According to PBEsol, RbYBiH [R3m, rhombohedral] has a bulk modulus of 17 GPa.
At the LDA level, δ-TiH₂ (uniaxial strain ε = +2% along [110]) (remark: doubtful) shows a mean Fermi velocity of 2.310 10⁵ m/s.
According to PBEsol, Ca2Fe2Pb2C [C2/m] has a volume of 19.8 Å³/atom.
According to PBEsol, Nb2MoO6 [P-31m] (P-31m order with 33% unlike pairs) has a formation energy of -2.42 eV/atom.
At the PBEsol+DMFT level, BaRhO₃ [P6₃/mmc, hexagonal] shows a calculated band gap of 0.00 eV.
At the r²SCAN0 level, LiTaRuSi [F-43m, cubic] shows a calculated band gap of 1.92 eV.
At the GW (G₀W₀@HSE06) level, CH₃SiNO [Pnma, orthorhombic] shows a calculated smallest direct gap of 9.216 eV.
According to rVV10+SOC, Mg₄FeSTe₄ [I-4, tetragonal] has a net magnetic moment of 0.40 μB/atom.
According to PBEsol+SOC, CeMn₃B₂ [P6/mmm, hexagonal] has a net magnetic moment of 0.65 μB/atom.
According to r²SCAN, InAl₅P₆ [C222, orthorhombic] (-0.75% (001) biaxial strain) has a mean electron effective mass of 0.34 m_e.
At the HSE12s level, Ta2NiMo6 [C2/m] shows a volume of 15.5 Å³/atom.
According to PBEsol, FeCo₃Pd₃ [Imm2, orthorhombic] (at 4 GPa) has a volume of 12.3 Å³/atom.
According to r²SCAN, Zn₂Si₂P₃Sb [C2, monoclinic] has a volume of 20.8 Å³/atom.
According to LDA, MgLi2SiSe4 [I-42m] has a hole mass (harmonic mean over directions) of 1.210 m_e.
At the PBEsol level, HfO₂ [Pbcn, orthorhombic] shows a volume of 12.1 Å³/atom. As measured, HfO2 (P21/c) has a volume of 11.53 Å³/atom (diffraction).
At the PBEsol level, CoNiIn₁₂ [I4/mmm, tetragonal] (-1.5% (110) biaxial strain) (remark: doubtful) shows an energy relative to the unstrained cell of 3.313 meV/atom.
At the G0W0+BSE level, MgC₂ [P4₂/mnm, tetragonal] (-0.75% (110) biaxial strain) shows a refractive index at 589 nm with excitons of 2.025.
At the HSE06 level, Sr5TaSb3O15 [P3m1] shows a calculated band gap of 2.83 eV.
According to PBEsol, Sr2CdO2I2 [C2/m] has a static dielectric constant of 11.4.
At the PET-OMat-S (machine-learned potential) level, PtWSe₄ [R-3m, rhombohedral] (remark: doubtful: it includes the strain energy of another functional's geometry) shows a formation energy of -0.27 eV/atom.
According to PBEsol, MgAl₃ [I4/mmm, tetragonal] (in the VAl₃ lattice) has a density of states within about 0.2 eV of the Fermi level of 0.343 states/eV per atom, a mean Fermi velocity of 12.72 10⁵ m/s, a shear modulus (Hill average) of 66.03 GPa, a Young's modulus (Hill average) of 172.1 GPa, an elastic constant C11 of 221.4 GPa and an elastic constant C12 of 146.9 GPa.
According to PBEsol, CrPd2 [P21/m] has a net magnetic moment of 0.00 μB/atom.
At the SCAN level, γ′-Co₄N shows a density of states within about 0.2 eV of the Fermi level of 0.986 states/eV per atom, a spin polarisation near the Fermi level of -79.14 % and a largest spin moment on one atom of 2.051 μB. Measurements on Co4N (Pm-3m) find an ordered moment of 1.75 μB (film, for Co, 17 K, polarised neutron reflectivity at 0.5 T).
At the PET-OMat-S (machine-learned potential) level, CaMgNiGa₂ [P4/mmm, tetragonal] shows a volume of 20.4 Å³/atom.
According to BEEF-vdW, TaTe₂ [R3m, rhombohedral] (at 6 GPa) has an elastic constant C13 of 32.84 GPa, an elastic constant C33 of 111.8 GPa, an elastic constant C44 of 29.75 GPa and a Poisson's ratio (Hill average) of 0.270.
According to r²SCAN, SrNi2Si2 [I4/mmm] has a formation energy of -0.56 eV/atom.
According to PBEsol, YP [Fm-3m, cubic] has a density of states within about 0.2 eV of the Fermi level of 0.115 states/eV per atom.
According to LDA, L21 Cu₂MnSn (parallel (FM) spin order) has a net magnetic moment of 0.90 μB/atom. When Cu2MnSn (Fm-3m) is measured, the saturation moment per atom is 1.02 μB (printed as average moment per Mn atom).
At the r²SCAN level, SnGe5 [P21/m] (+0.5% biaxial strain in the (001) plane) shows a density of states within about 0.4 eV of the Fermi level of 0.050 states/eV per atom, an energy relative to the unstrained cell of 0.448 meV/atom and a mean in-plane stress, positive in tension of 0.695 GPa.
At the r²SCAN-L level, La5CoSn [P4/mmm] (-3.6% biaxial strain in the (001) plane) shows a calculated band gap of 0.00 eV.
At the LDA+SOC level, Re₃Ir [Pm-3m, cubic] ((001)-plane biaxial strain: +2%, cell clamped out of plane) shows a density of states within about 0.2 eV of the Fermi level of 0.778 states/eV per atom and a mean Fermi velocity of 5.048 10⁵ m/s.
At the HSE06 level, Mn₂Al [I4/mmm, tetragonal] shows a calculated band gap of 0.00 eV.